DFT results

[PBE+U] Mn5Sb3O14 (P31m): volume = 15.1 Å³/atom
[SevenNet-0 (machine-learned potential)] CoIr (P63/mmc) (remark: not the ground state): volume = 12.7 Å³/atom
[PBEsol] Sr2BN2Br (R-3m), -2% biaxial strain in the (0001) plane: volume = 20.7 Å³/atom
[WC] MgCu2 (I4/mmm, No. 139), uniaxially strained by -3% along [100]: volume = 13.6 Å³/atom; vs experiment: unstrained MgCu2 (Fd-3m): volume 14.42 Å³/atom (diffraction)
[SevenNet-l3i5 (machine-learned potential)] Te2O3Se3 (Cmm2), at 4 GPa: volume = 20.7 Å³/atom
[LDA] NaInF4 (R-3m, No. 166): volume = 12.0 Å³/atom
[PBEsol] ordered CdSe0.5Te0.5 (R-3m, No. 166) (remark: doubtful): volume = 24.5 Å³/atom
[LDA] B2 YRh (Pm-3m): volume = 18.8 Å³/atom; vs experiment: volume 19.77 Å³/atom (diffraction)
[Stillinger-Weber (force field)] ordered CdS0.5Te0.5 (P6_3mc, No. 186), ordered P3m1 structure with 50% unlike-atom pairs: volume = 29.1 Å³/atom
[LDA] CdPb2CuO4 (Pmm2, No. 25), under 6 GPa pressure (remark: doubtful): volume = 13.3 Å³/atom
[MACE-MPA-0 (machine-learned potential)] Sc2YAlO6 (R3, No. 146): volume = 11.6 Å³/atom
[PET-OMat-S+D3(BJ) (machine-learned potential)] Al2TeSe (R3m): volume = 27.4 Å³/atom
[MACE-MPA-0 (machine-learned potential)] La2CuVO6 (P4/mmm): volume = 12.1 Å³/atom
[PBEsol] ordered Hf0.25Ti0.75O2 (C222, No. 21), under 16 GPa pressure: volume = 11.1 Å³/atom
[PBE] Ru4Pd (P-3m1, No. 164): volume = 14.1 Å³/atom
[r²SCAN] ZrNbRu2Si2 (Pm), at 6 GPa: volume = 14.9 Å³/atom